{"compound": "PbSn4S5", "space_group": "I4/mmm", "system": "+2% uniaxial strain along [110]", "method": "DFT (PBEsol)", "a [Å]": 4.119, "lattice parameter c [Å]": 28.82, "crystal density [g/cm^3]": 5.723, "avg. NN distance rNN [Å]": 2.837, "minimum first-shell coordination distance d_min of S [Å]": 2.818, "longest S bond length in the first coordination shell [Å]": 2.950, "experiment": "unstrained PbSn4S5 (montesite): density 5.66 g/cm³ (natural, massive; species status uncertain)"}
{"compound": "Ti4CrC5", "space_group": "R-3m", "method": "DFT (PBE)", "a [Å]": 3.023, "lattice parameter c [Å]": 37.07, "crystal density [g/cm^3]": 5.152, "avg. NN distance rNN [Å]": 2.128, "minimum first-shell coordination distance d_min of Cr [Å]": 2.075, "longest Cr bond length in the first coordination shell [Å]": 2.075}
{"compound": "SiTeH2", "space_group": "P4/mmm, No. 123", "method": "DFT (PBE)", "a [Å]": 3.419, "lattice parameter c [Å]": 5.471, "crystal density [g/cm^3]": 4.095, "avg. NN distance rNN [Å]": 1.966}
{"compound": "RbMn3VO9", "space_group": "P-6c2, No. 188", "method": "PBE+U", "a [Å]": 7.305, "lattice parameter c [Å]": 9.897}
{"compound": "ordered Mg0.5Zn0.5O", "space_group": "Cm, No. 8", "system": "under biaxial strain of -2% in the (001) plane", "method": "DFT (PBEsol)", "a [Å]": 16.53, "unit-cell edge length b [Å]": 3.203, "lattice parameter c [Å]": 5.272, "crystal density [g/cm^3]": 4.343, "avg. NN distance rNN [Å]": 1.955, "minimum first-shell coordination distance d_min of O [Å]": 1.945}
{"compound": "S", "space_group": "Pbam, No. 55", "method": "DFT (PBE)", "remark": "doubtful", "a [Å]": 4.734}
{"compound": "Ge2Y2Te5", "space_group": "P-3m1, No. 164", "method": "rev-vdW-DF2", "a [Å]": 4.297, "lattice parameter c [Å]": 17.39, "crystal density [g/cm^3]": 5.738, "avg. NN distance rNN [Å]": 2.990, "minimum first-shell coordination distance d_min of Y [Å]": 2.966, "longest Y bond length in the first coordination shell [Å]": 3.209}
{"compound": "ScAlNb2O8", "space_group": "C222", "method": "DFT (r2SCAN)", "a [Å]": 5.469, "unit-cell edge length b [Å]": 9.846, "lattice parameter c [Å]": 5.481, "crystal density [g/cm^3]": 4.340, "avg. NN distance rNN [Å]": 1.947, "minimum first-shell coordination distance d_min of Sc [Å]": 2.091}
{"compound": "SrBaRu2O6", "space_group": "Fm-3m, No. 225", "system": "P = 2 GPa", "method": "DFT (PBE)", "a [Å]": 7.974, "crystal density [g/cm^3]": 6.853, "avg. NN distance rNN [Å]": 2.159, "minimum first-shell coordination distance d_min of O [Å]": 1.993, "longest O bond length in the first coordination shell [Å]": 1.993, "volumetric change [%]": -1.193}
{"compound": "HfTi3Si2Ge2", "space_group": "Pm", "system": "-3.6% uniaxial strain along [100]", "method": "DFT (PBE)", "a [Å]": 4.960, "unit-cell edge length b [Å]": 3.763, "lattice parameter c [Å]": 6.807, "crystal density [g/cm^3]": 6.843, "avg. NN distance rNN [Å]": 2.532, "minimum first-shell coordination distance d_min of Ti [Å]": 2.536}
{"compound": "HoNi2GeSi", "space_group": "P4/nmm, No. 129", "method": "DFT (PBE)", "a [Å]": 3.974, "lattice parameter c [Å]": 9.681}
{"compound": "Al4ZrC4", "space_group": "P-3m1, No. 164", "system": "-2% uniaxial deformation along [1-100]", "method": "DFT (PBE)", "a [Å]": 3.307, "lattice parameter c [Å]": 22.15, "crystal density [g/cm^3]": 3.861, "avg. NN distance rNN [Å]": 2.037, "minimum first-shell coordination distance d_min of Al [Å]": 1.930, "longest Al bond length in the first coordination shell [Å]": 2.218, "experiment": "unstrained Al4ZrC4 (P-3m1): a = 3.325, c = 21.972 Å (X-ray powder diffraction)"}